With PBEsol, we obtain for BeHgS2 (Cm) a computed smallest direct gap of 1.115 eV.

With TASK, we obtain for Zn3Be3Se5Te (P3m1) a computed smallest direct gap of 3.128 eV.

With HISS, we obtain for Rb2HgSiSe4 (I-42m) a computed smallest direct gap of 3.326 eV, a hole mass (harmonic mean over directions) of 1.274 m_e, a shear modulus (Hill average) of 10.40 GPa, a Young's modulus (Hill average) of 27.02 GPa, an elastic constant C11 of 37.65 GPa and an elastic constant C12 of 11.86 GPa.

Calculations on zinc-blende CdS (F-43m) with DD-PBE0 yield a computed smallest direct gap of 2.107 eV. In experiments on it, the band gap is 2.42 eV (sphalerite, 298 K).

With v2-sregTM, we obtain for ZnTaVO6 (P1) (+3% biaxial strain in the (001) plane, other dimensions held) a computed smallest direct gap of 2.615 eV.

With MGGAC, we obtain for zinc tin nitride (R-3m) a computed smallest direct gap of 1.721 eV.

With HSE06, we obtain for CsK3H4 (I4/mmm) a computed smallest direct gap of 3.515 eV.

Calculations on CdHg3Te4 (I-42m) (at 2 GPa) with r2SCANh yield a computed smallest direct gap of 0.441 eV.

With r2SCAN-L, we obtain for BeAgVO4 (I-4) a computed smallest direct gap of 2.209 eV.

Calculations on tellurium (P3121) ([0001], [1-100] shear strain component = +3%) with HSE06 yield a computed smallest direct gap of 1.004 eV, an energy relative to the unstrained cell of 2.454 meV/atom and a shear stress of 0.770 GPa. When unstrained Te (P3221) is measured, the band gap is 0.33 eV.

With revM06, we obtain for BeCdZn2O4 (R3m) a computed smallest direct gap of 3.797 eV.

With DD-RSH-CAM, we obtain for LiSb3O4F2 (Amm2) a computed smallest direct gap of 4.592 eV.

With LDA, we obtain for Mg3NSb (Pm-3m) (on the lattice of Mg3NBi) a computed smallest direct gap of 0.787 eV. In experiments on Mg3NSb (Pm-3m), the smallest direct gap is 1.3 eV (film, 295 K, optical absorption onset).

Calculations on magnesium metastannate (P21/m) (biaxial ε∥ = -3%, (001) plane) with HSE06+D3(BJ) yield a computed smallest direct gap of 3.314 eV, an energy relative to the unstrained cell of 11.99 meV/atom and a mean in-plane stress, positive in tension of -4.955 GPa.

With B3PW91, we obtain for BaSeBr (Immm) (-4.5% strain along the [010] axis, no transverse cell relaxation) a computed smallest direct gap of 3.128 eV.

Calculations on delafossite copper tantalum nitride (R-3m) (keeping the NaTaN2 lattice) with r2SCAN yield a computed smallest direct gap of 1.091 eV.

Calculations on Cs4Sn3PbSb4 (P3m1) (biaxial ε∥ = -0.8%, (10-10) plane) with GW (G₀W₀@r2SCAN) yield a computed smallest direct gap of 0.517 eV.

Calculations on stannic oxide (Cc) with HSE06 yield a computed smallest direct gap of 4.071 eV. Experiment gives SnO2 (P42/mnm) a band gap of 3.6 eV (0 K).

Calculations on BeAg2GeS4 (I-42m) with HSE06 yield a computed smallest direct gap of 1.852 eV.

With HSE06, we obtain for LaNaOTe (P4/nmm) a computed smallest direct gap of 3.265 eV and a hole mass (harmonic mean over directions) of 0.611 m_e.

With HSE06, we obtain for Na2TlInBr4 (P2/m) a computed smallest direct gap of 3.412 eV.

With r2SCAN, we obtain for AlBNP (P3m1) (-2% uniaxial strain parallel to [1-100]) a computed smallest direct gap of 1.596 eV.

With HSE06, we obtain for indium sulphide (R-3c) (biaxial ε∥ = -2%, (11-20) plane) a computed smallest direct gap of 1.787 eV, an energy relative to the unstrained cell of 6.825 meV/atom and a mean in-plane stress, positive in tension of -2.519 GPa. When unstrained In2S3 (β, I41/amd) is measured, the smallest direct gap is 2.0 eV (300 K, optical).

Calculations on zirconium trisulfide (P21/m) (+0.75% uniaxial strain parallel to [100]) with rev-vdW-DF2 yield a computed smallest direct gap of 1.175 eV. Experiment gives unstrained ZrS3 (ZrSe3 type, P21/m) a smallest direct gap of 2.57 eV (single crystal, E perpendicular to b, optical absorption).